ZnS (P3m1), -1% biaxial strain in the (11-20) plane; Stillinger-Weber (force field); volume: 19.6 Å³ per atom [experiment: unstrained ZnS (4-layer polytype, P63mc): volume 19.81 Å³/atom (diffraction)]
Ba$_{2}$As (I4/mmm); r2SCAN; volume: 38.0 Å³ per atom [experiment: volume 38.07 Å³/atom (diffraction)]
In$_{4}$BPSb$_{4}$ (R3m); HSE06; volume: 29.6 Å³ per atom
Cd5STe4 (R3m), +0.8% uniaxial strain along [1-100]; Stillinger-Weber (force field); volume: 32.1 Å³ per atom
Ti$_{6}$O (P$\bar{3}$1m); optB86b-vdW+U; volume: 16.0 Å³ per atom [experiment: volume 15.43 Å³/atom (diffraction)]
ordered Ta$_{0.5}$Nb$_{0.5}$W$_{0.5}$Mo$_{0.5}$ (I4/mmm), (001) in-plane biaxial strain of -0.5%; PBEsol; volume: 16.3 Å³ per atom
wurtzite gallium(III) phosphide (P6$_{3}$mc), (10$\bar{1}$0) in-plane biaxial strain of +1.2%; LDA; volume: 20.4 Å³ per atom [experiment: unstrained GaP (F-43m): volume 20.24 Å³/atom (diffraction)]
2H-niobium disulphide (P6$_{3}$/mmc); HSE06+D3(BJ); volume: 17.7 Å³ per atom
ordered Ga$_{0.25}$In$_{0.75}$N (Pmn2$_{1}$); r2SCAN; volume: 14.4 Å³ per atom
InZn$_{3}$LaBa (P3m1); r2SCAN; volume: 27.2 Å³ per atom
ordered ZnGe$_{0.5}$Si$_{0.5}$Sb$_{2}$ (I$\bar{4}$); LDA; volume: 26.9 Å³ per atom
Sb$_{2}$Se$_{2}$Te (R$\bar{3}$m), -1% [11$\bar{2}$0] uniaxial strain; PET-OMat-S+D3(BJ) (machine-learned potential); volume: 28.1 Å³ per atom [experiment: unstrained Sb2Se2Te (R3m): volume 28.79 Å³/atom (diffraction)]
Zn$_{4}$AgAu$_{3}$ (R$\bar{3}$m); HSE03; volume: 16.0 Å³ per atom
Pd$_{2}$P$_{4}$S$_{11}$O (P2); r2SCAN; volume: 21.6 Å³ per atom
ordered Ga$_{0.75}$Al$_{0.25}$P$_{0.5}$Sb$_{0.5}$ (Cmm2), +4.5% [001] uniaxial strain; r2SCAN+rVV10; volume: 24.6 Å³ per atom
L21 AlCo$_{2}$Ta; PBEsol; volume: 12.8 Å³ per atom